Simulation summary

| crystal | space group | method | result | experiment |
|---|---|---|---|---|
| tetragonal CeCoIn5 | P4/mmm, no. 123 | DFT (r2SCAN) | cell volume per atom 23.0 A^3/atom | volume = 22.80 Å³/atom (diffraction) |
| tetragonal EuPd2Si2 | I4/mmm, no. 139 | BLYP | m_spin(Eu) 6.70 μB | - |
| ZnAs | Pbca | optB86b-vdW | cell volume per atom 19.6 A^3/atom | volume = 19.49 Å³/atom (300 K, diffraction) |
| tetragonal scheelite BiVO4 | - | RPBE | optical permittivity ε_opt 6.81 | - |
| tetragonal EuWO4 | I41/a, no. 88 | BLYP | cell volume per atom 15.2 A^3/atom | - |
| monoclinic Na6Si3OS8 | P21/c, no. 14 | r²SCANh | calculated band gap 4.73 eV | Na6Si3OS8 (monoclinic): band gap = 3.57 eV |
| cubic KTaO3 | - | vdW-DF-cx | B0 201 GPa | bulk modulus = 235 GPa (cubic perovskite, adiabatic) |
| Bi12TiO20 | I23 | revPBE | lattice parameter a 10.482 Å | a = 10.176 Å (γ, bcc sillenite) |